Computed values

According to GGA-PBE, SnSiO4 [Fmmm] has a calculated smallest direct gap of 2.160 eV.
At the GGA-PBE level, monoclinic ordered Ge0.25Si0.75O2 [C2, monoclinic] shows a calculated smallest direct gap of 4.655 eV.
At the GGA-PBE level, tetragonal AgBiO2 [P4mm, tetragonal] (remark: doubtful: the gap is so narrow that the bands may be crossed or inverted) shows a calculated smallest direct gap of 0.534 eV.
According to HSE03, cubic CsRbHfI6 [F-43m, cubic] has a calculated smallest direct gap of 2.751 eV.
According to DFT-LDA, spinel CdIn2Se4 [Fd-3m] (remark: doubtful: the gap is so narrow that the bands may be crossed or inverted) has a calculated smallest direct gap of 0.255 eV. Experiment gives CdIn2Se4 (pseudocubic, P-42m) a smallest direct gap of 1.72 eV (300 K, optical).
According to GGA-PBEsol, Sc2InN3 [P-3m1] (-2% uniaxial strain along [0001]) has a calculated smallest direct gap of 2.243 eV.
According to GW (G0W0 from PBE), monoclinic ordered GeS0.5Se0.5 [P21/m, monoclinic] has a calculated smallest direct gap of 1.416 eV. When GeS0.5Se0.5 (alloy, Pnma) is measured, the smallest direct gap is 1.38 eV (polarised absorption and photoreflectance).
At the HSE06@PBE level, Cd2ZnTe3 [I-4m2] (at 4 GPa) shows a calculated smallest direct gap of 1.917 eV.
At the GGA-PBEsol level, trigonal ordered Hf0.5Ti0.5SnO4 [P3m1, trigonal] (+1.5% uniaxial strain along [0001]) shows a calculated smallest direct gap of 3.679 eV.
According to PBE0@PBE, trigonal In2GaN3 [P-3m1, trigonal] (+1.5% biaxial strain in the (10-10) plane) has a calculated smallest direct gap of 2.191 eV.
At the HSE level, rhombohedral GeSb2Te4 [R3m, rhombohedral] shows a calculated smallest direct gap of 0.469 eV.
At the HSE06@PBE level, Zn2SSe [P63mc] shows a calculated smallest direct gap of 2.375 eV.
According to WC, tetragonal Sc2GaN3 [I4/mmm, tetragonal] (on the lattice of Sc2InN3) has a calculated smallest direct gap of 0.607 eV.
According to HSE, trigonal Ge2SbInS5 [P3m1, trigonal] has a calculated smallest direct gap of 1.004 eV.
According to GGA-PBE, Ba2ZrTiO6 [P4mm] has a calculated smallest direct gap of 2.573 eV.
At the GGA-PBE level, rhombohedral ordered Cd0.5Zn0.5S0.5Se0.5 [R3m, rhombohedral] shows a calculated smallest direct gap of 1.049 eV. Measurements on Cd0.5Zn0.5S0.5Se0.5 (wurtzite, P63mc) find a band gap of 2.45 eV (film, 300 K, optical transmission).
According to HSE06@PBE, GeSi4C7 [P-6] has a calculated smallest direct gap of 0.802 eV.
At the GGA-PBE level, tetragonal ordered BaZr0.5Hf0.5O3 [P4/mmm, tetragonal] shows a calculated smallest direct gap of 3.397 eV.
According to HSE, BaPbTi2O6 [I4mm] has a calculated smallest direct gap of 3.506 eV.
At the HSE06@PBE level, hexagonal ordered GaSe0.5S0.5 [P63mc, hexagonal] (+2% uniaxial strain along [1-100], other dimensions held) shows a calculated smallest direct gap of 1.771 eV.
At the GW (G0W0 from PBEsol) level, monoclinic ordered Hf0.5Zr0.5O2 [Pc, monoclinic] shows a calculated smallest direct gap of 5.893 eV.
According to HSE, ScIn2GaN4 [Cm] (-1.5% biaxial strain in the (001) plane) has a calculated smallest direct gap of 2.110 eV.
According to HSE06@PBE, orthorhombic Pb2BiTaO6 [Pmm2, orthorhombic] (at 6 GPa) has a calculated smallest direct gap of 1.911 eV.
At the WC level, orthorhombic CdZnSiO4 [Imma, orthorhombic] shows a calculated smallest direct gap of 1.114 eV.
At the HSE06@PBE level, SrAl2SnO6 [R32] shows a calculated smallest direct gap of 2.215 eV.
At the r²SCAN level, cubic ordered Mg0.75Zn0.25O [Pm-3m, cubic] (at 5 GPa) shows a calculated smallest direct gap of 4.547 eV.
At the GGA-PBE level, a sheet of Sc2SeTe2 shows a calculated smallest direct gap of 1.044 eV.
At the r²SCAN level, tetragonal ordered GeZr0.5Ti0.5O3 [P4/mmm, tetragonal] shows a calculated smallest direct gap of 1.817 eV.
According to RPBE, orthorhombic CSi2O6 [C222, orthorhombic] has a calculated smallest direct gap of 6.433 eV.
At the r²SCAN level, HfSiO4 [P4/mmm] shows a calculated smallest direct gap of 0.565 eV.
According to HSE06@PBE, TaNbO5 [P21/m] (at 8 GPa) has a calculated smallest direct gap of 4.623 eV.
According to mBJ, tetragonal ordered PbZr0.5Ti0.5O3 [P4mm, tetragonal] (-0.8% biaxial strain in the (001) plane) has a calculated smallest direct gap of 2.926 eV.